Benchmark for beta-BaZn2As2 (I4/mmm)

Lattice constant a
- expt.: 4.12 Å (powder, XRD)
- calculated, PBEsol: 4.082 Å
- calculated, PBE: 4.158 Å
- calculated, r2SCAN: 4.111 Å

Lattice constant c
- expt.: 13.578 Å (powder, XRD)
- calculated, PBE: 13.65 Å
- calculated, PBEsol: 13.32 Å
- calculated, r2SCAN: 13.64 Å

Band gap
- expt.: 0.23 eV (tetragonal ThCr2Si2-type (beta), ceramic, four-probe dc conductivity)
- calculated, r²SCANh: 0.48 eV
- calculated, HSEsol: 0.15 eV
- calculated, AM05: 0.00 eV
- calculated, PBE: 0.00 eV
- calculated, r²SCAN+D3(BJ): 0.00 eV
- calculated, rSCAN: 0.00 eV
- calculated, GW (G0W0@HSE06): 0.65 eV
- calculated, LAK: 0.14 eV
- calculated, HISS: 0.51 eV
- calculated, LDA: 0.00 eV
- calculated, r2SCAN: 0.00 eV
- calculated, PBEsol: 0.00 eV
- calculated, optB86b-vdW: 0.00 eV
- calculated, HSE06: 0.28 eV